Relaxed structures from a DFT study of Er on Ge's site in GeSe2 (I-42d)

They can include metastable forms and reference structures, such as a clean host or a free molecule. Learned potentials proposed many of the starting structures, and made any amorphous part.

A periodic cell (ErGe15Se32, net moment 1 μB), relaxed in HSE06:
48
Lattice="-11.5864 0 0 0 -11.5864 0 -5.7932 -5.7932 9.6418" pbc="T T T"
Er -11.716 -11.583 0.432
Se -7.231 -7.274 1.104
Se -4.377 -4.387 1.077
Se -4.39 -10.127 1.198
Se -1.375 -7.182 1.245
Se -10.235 -4.317 1.195
Se -7.197 -1.432 1.201
Se -9.923 -9.792 1.266
Se -1.865 -1.99 1.367
Ge -5.752 -2.917 2.299
Ge -5.802 -8.648 2.38
Ge -11.408 -8.506 2.457
Ge -11.773 -3.157 2.555
Se -4.07 -13.199 3.455
Se -10.328 -13.115 3.503
Se -12.86 -10.052 3.549
Se -4.275 -7.257 3.521
Se -7.188 -4.261 3.585
Se -7.21 -9.985 3.707
Se -10.142 -7.056 3.813
Se -13.01 -4.623 3.91
Ge -8.701 -14.406 4.719
Ge -2.897 -8.748 4.73
Ge -8.656 -8.533 4.888
Ge -14.443 -3.085 4.946
Se -7.271 -12.921 5.843
Se -4.331 -10.267 5.828
Se -10.095 -4.248 5.945
Se -13.058 -13.088 6.024
Se -10.093 -10.046 6.019
Se -13.108 -7.322 6.013
Se -7.231 -7.134 6.135
Se -4.385 -4.392 6.146
Ge -14.51 -11.613 7.163
Ge -8.668 -11.522 7.163
Ge -14.558 -5.941 7.297
Ge -8.66 -5.608 7.261
Se -7.164 -10.133 8.342
Se -13.071 -16.008 8.361
Se -15.954 -13.031 8.373
Se -10.066 -12.99 8.374
Se -13.08 -10.18 8.377
Se -10.122 -7.121 8.379
Se -7.341 -15.758 8.478
Se -15.876 -7.344 8.566
Ge -11.613 -11.623 9.536
Ge -11.599 -17.349 9.607
Ge -5.788 -11.594 9.59

A periodic cell (ErGe15Se32, charge -1), relaxed in HSE06:
48
Lattice="-11.5864 0 0 0 -11.5864 0 -5.7932 -5.7932 9.6418" pbc="T T T"
Er -11.587 -11.579 0.012
Ge -5.789 -11.58 0.028
Se -7.207 -7.265 1.187
Se -1.367 -7.246 1.225
Se -10.238 -4.367 1.219
Se -4.372 -4.327 1.177
Se -1.679 -1.705 1.233
Se -7.202 -1.453 1.238
Se -4.378 -10.151 1.271
Se -9.916 -9.878 1.26
Ge -5.783 -8.667 2.45
Ge -11.421 -8.599 2.432
Ge -11.771 -2.994 2.41
Ge -5.797 -2.92 2.435
Se -10.255 -13.086 3.47
Se -12.919 -10.088 3.529
Se -4.276 -7.249 3.585
Se -7.3 -4.334 3.579
Se -4.408 -13.122 3.744
Se -13.08 -4.446 3.744
Se -7.181 -10.046 3.757
Se -10.112 -7.137 3.753
Ge -14.4 -8.709 4.749
Ge -8.771 -2.864 4.716
Ge -8.67 -8.604 4.896
Ge -14.518 -2.982 4.892
Se -7.341 -12.968 5.873
Se -4.254 -10.189 5.902
Se -12.936 -7.268 5.898
Se -10.217 -4.289 5.896
Se -13.061 -13.095 6.041
Se -10.123 -10.078 6.05
Se -7.296 -7.132 6.132
Se -4.289 -4.461 6.143
Ge -14.468 -11.599 7.202
Ge -8.719 -11.588 7.196
Ge -14.381 -5.954 7.232
Ge -8.765 -5.608 7.222
Se -13.012 -15.997 8.41
Se -7.466 -15.693 8.377
Se -15.938 -13.019 8.379
Se -10.123 -13.02 8.45
Se -13.054 -10.169 8.446
Se -7.243 -10.179 8.378
Se -15.657 -7.448 8.422
Se -10.133 -7.146 8.41
Ge -11.586 -11.59 9.632
Ge -5.802 -11.601 9.596

A periodic cell (ErGe15Se32, net moment 1 μB), relaxed in HSE06 with forces of up to 0.12 eV/Å left:
48
Lattice="-11.5864 0 0 0 -11.5864 0 -5.7932 -5.7932 9.6418" pbc="T T T"
Ge -5.781 -11.567 0.043
Ge -0.033 -5.807 0.015
Ge -5.76 -5.816 0.062
Se -10.033 -10.066 1.121
Se -7.206 -7.277 1.228
Se -4.383 -4.291 1.233
Se -1.628 -1.564 1.164
Se -4.372 -10.149 1.289
Se -1.375 -7.283 1.256
Se -10.261 -4.35 1.259
Se -7.229 -1.379 1.284
Ge -11.452 -8.745 2.364
Ge -11.77 -2.883 2.378
Ge -5.78 -8.684 2.478
Ge -5.847 -2.894 2.459
Se -10.233 -13.036 3.477
Se -12.989 -10.162 3.53
Se -10.069 -7.294 3.639
Se -4.286 -7.231 3.599
Se -7.321 -4.312 3.612
Se -13.106 -4.326 3.703
Se -4.447 -13.078 3.765
Se -7.124 -10.099 3.803
Ge -14.313 -8.623 4.702
Ge -8.819 -2.856 4.738
Ge -2.972 -14.511 4.903
Ge -8.636 -8.667 4.912
Se -12.779 -7.19 5.746
Se -10.293 -4.316 5.844
Se -7.374 -12.99 5.913
Se -13.139 -12.988 6.04
Se -10.126 -10.073 6.087
Se -7.325 -7.071 6.112
Se -4.277 -4.52 6.128
Se -4.205 -9.834 6.192
Ge -14.242 -5.954 7.101
Ge -8.736 -11.598 7.232
Ge -8.848 -5.595 7.2
Ge -14.475 -11.528 7.318
Se -15.384 -7.626 8.32
Se -7.548 -15.71 8.395
Se -15.95 -12.985 8.409
Se -7.266 -10.193 8.43
Se -10.193 -7.152 8.386
Se -13.067 -16.012 8.451
Se -10.111 -13.034 8.503
Se -12.988 -10.159 8.525
Er -5.785 -5.904 9.275

A periodic cell (ErGe15Se32, charge +1), relaxed in DD-RSH-CAM:
48
Lattice="-11.5864 0 0 0 -11.5864 0 -5.7932 -5.7932 9.6418" pbc="T T T"
Ge -11.598 -5.796 0.049
Ge -5.765 -11.578 0.176
Ge -5.796 -5.801 0.165
Se -0.913 -0.781 0.927
Se -10.734 -10.788 0.955
Se -1.425 -7.311 1.212
Se -10.198 -4.266 1.195
Se -7.21 -7.285 1.346
Se -4.344 -10.158 1.404
Se -4.374 -4.339 1.355
Se -7.206 -1.416 1.377
Ge -11.696 -8.946 2.302
Ge -11.513 -2.612 2.264
Ge -5.791 -2.874 2.549
Ge -5.785 -8.719 2.568
Se -10.044 -7.581 3.315
Se -13.11 -3.997 3.331
Se -10.049 -12.912 3.57
Se -13.094 -10.247 3.655
Se -7.245 -4.286 3.747
Se -4.457 -12.973 3.827
Se -7.127 -10.203 3.848
Se -4.339 -7.293 3.766
Ge -8.813 -14.467 4.827
Ge -14.418 -14.307 4.829
Ge -8.758 -8.862 4.827
Ge -14.386 -8.704 4.885
Se -12.734 -7.235 5.722
Se -10.437 -4.351 5.697
Se -7.59 -7.015 5.95
Se -3.975 -4.558 5.973
Se -7.417 -13.021 6.063
Se -4.21 -10.181 6.093
Se -12.983 -13.083 6.207
Se -10.203 -10.091 6.194
Ge -14.022 -5.96 7.209
Ge -9.109 -5.589 7.196
Ge -8.774 -11.589 7.347
Ge -14.419 -11.593 7.368
Er -5.788 -5.799 7.793
Se -7.816 -15.723 8.428
Se -15.309 -7.424 8.428
Se -12.895 -15.945 8.515
Se -15.919 -13.018 8.523
Se -7.255 -10.17 8.489
Se -10.212 -7.201 8.513
Se -10.148 -13.019 8.603
Se -13.016 -10.163 8.6

A periodic cell (ErGe15Se32, net moment 1 μB), relaxed in DD-RSH-CAM:
48
Lattice="-11.5864 0 0 0 -11.5864 0 -5.7932 -5.7932 9.6418" pbc="T T T"
Er -11.714 -11.582 0.438
Se -7.228 -7.274 1.103
Se -4.38 -4.388 1.078
Se -4.394 -10.128 1.201
Se -1.374 -7.181 1.244
Se -10.239 -4.318 1.196
Se -7.193 -1.432 1.201
Se -9.916 -9.782 1.272
Se -1.869 -1.996 1.371
Ge -5.753 -2.918 2.298
Ge -5.802 -8.646 2.381
Ge -11.405 -8.5 2.458
Ge -11.776 -3.161 2.555
Se -4.071 -13.206 3.457
Se -10.331 -13.123 3.503
Se -12.857 -10.046 3.547
Se -4.272 -7.261 3.522
Se -7.191 -4.259 3.584
Se -7.21 -9.98 3.708
Se -10.142 -7.054 3.817
Se -13.01 -4.624 3.912
Ge -8.701 -14.405 4.719
Ge -2.894 -8.749 4.731
Ge -8.655 -8.53 4.889
Ge -14.443 -3.088 4.946
Se -7.276 -12.917 5.84
Se -4.329 -10.267 5.826
Se -10.098 -4.244 5.944
Se -13.06 -13.092 6.025
Se -10.091 -10.043 6.018
Se -13.107 -7.325 6.014
Se -7.234 -7.131 6.136
Se -4.383 -4.396 6.144
Ge -14.51 -11.614 7.16
Ge -8.67 -11.521 7.161
Ge -14.556 -5.945 7.296
Ge -8.661 -5.603 7.258
Se -7.166 -10.138 8.341
Se -13.073 -16.012 8.362
Se -15.954 -13.026 8.37
Se -10.067 -12.989 8.372
Se -13.08 -10.186 8.375
Se -10.119 -7.115 8.378
Se -7.344 -15.755 8.474
Se -15.872 -7.347 8.562
Ge -11.611 -11.624 9.536
Ge -11.599 -17.349 9.607
Ge -5.788 -11.595 9.588

A periodic cell (ErGe15Se32, charge -1), relaxed in DD-RSH-CAM:
48
Lattice="-11.5864 0 0 0 -11.5864 0 -5.7932 -5.7932 9.6418" pbc="T T T"
Er -11.585 -11.579 0.012
Ge -5.787 -11.579 0.027
Se -7.205 -7.262 1.186
Se -1.361 -7.244 1.229
Se -10.247 -4.372 1.225
Se -4.377 -4.329 1.177
Se -1.677 -1.702 1.232
Se -7.193 -1.451 1.24
Se -4.388 -10.153 1.279
Se -9.921 -9.877 1.262
Ge -11.419 -8.601 2.433
Ge -11.774 -2.988 2.408
Ge -5.794 -2.919 2.434
Ge -5.788 -8.664 2.45
Se -10.254 -13.089 3.469
Se -12.917 -10.086 3.529
Se -4.276 -7.254 3.583
Se -7.295 -4.329 3.577
Se -4.407 -13.128 3.745
Se -13.081 -4.437 3.741
Se -7.18 -10.041 3.758
Se -10.109 -7.146 3.754
Ge -14.4 -8.711 4.746
Ge -8.768 -2.864 4.713
Ge -8.667 -8.606 4.899
Ge -14.518 -2.981 4.894
Se -7.347 -12.969 5.873
Se -4.25 -10.186 5.902
Se -12.947 -7.27 5.9
Se -10.21 -4.285 5.894
Se -13.068 -13.093 6.044
Se -10.119 -10.08 6.052
Se -7.299 -7.132 6.133
Se -4.287 -4.461 6.142
Ge -14.468 -11.593 7.202
Ge -8.722 -11.592 7.196
Ge -14.387 -5.955 7.233
Ge -8.763 -5.605 7.22
Se -13.009 -16.004 8.406
Se -7.466 -15.699 8.378
Se -15.939 -13.01 8.373
Se -13.05 -10.173 8.446
Se -7.241 -10.19 8.374
Se -15.654 -7.446 8.425
Se -10.134 -7.138 8.405
Se -10.124 -13.018 8.45
Ge -11.585 -11.591 9.633
Ge -5.802 -11.602 9.596

A periodic cell (ErGe15Se32, net moment 1 μB), relaxed in DD-RSH-CAM:
48
Lattice="-11.5864 0 0 0 -11.5864 0 -5.7932 -5.7932 9.6418" pbc="T T T"
Ge -5.784 -11.566 0.043
Ge -0.033 -5.807 0.019
Ge -5.764 -5.815 0.06
Se -10.025 -10.055 1.139
Se -7.202 -7.278 1.232
Se -4.386 -4.293 1.23
Se -1.633 -1.578 1.177
Se -4.371 -10.148 1.283
Se -1.375 -7.288 1.254
Se -10.261 -4.345 1.253
Se -7.228 -1.383 1.28
Ge -11.447 -8.734 2.374
Ge -11.771 -2.892 2.386
Ge -5.778 -8.686 2.478
Ge -5.845 -2.895 2.458
Se -10.235 -13.038 3.476
Se -12.984 -10.154 3.532
Se -10.067 -7.28 3.646
Se -4.288 -7.231 3.597
Se -7.32 -4.308 3.612
Se -13.109 -4.332 3.708
Se -4.45 -13.079 3.767
Se -7.127 -10.093 3.804
Ge -14.318 -8.623 4.702
Ge -8.821 -2.856 4.736
Ge -2.971 -14.511 4.901
Ge -8.641 -8.663 4.91
Se -12.776 -7.199 5.746
Se -10.297 -4.318 5.833
Se -7.373 -12.992 5.909
Se -13.137 -12.995 6.043
Se -10.12 -10.075 6.089
Se -7.33 -7.07 6.113
Se -4.266 -4.521 6.13
Se -4.198 -9.845 6.188
Ge -14.232 -5.957 7.098
Ge -8.732 -11.602 7.231
Ge -8.856 -5.593 7.193
Ge -14.474 -11.534 7.317
Se -15.372 -7.631 8.315
Se -13.067 -16.008 8.45
Se -7.569 -15.695 8.381
Se -15.952 -12.983 8.413
Se -7.266 -10.197 8.43
Se -10.191 -7.148 8.391
Se -10.113 -13.029 8.502
Se -12.988 -10.16 8.515
Er -5.792 -5.895 9.279
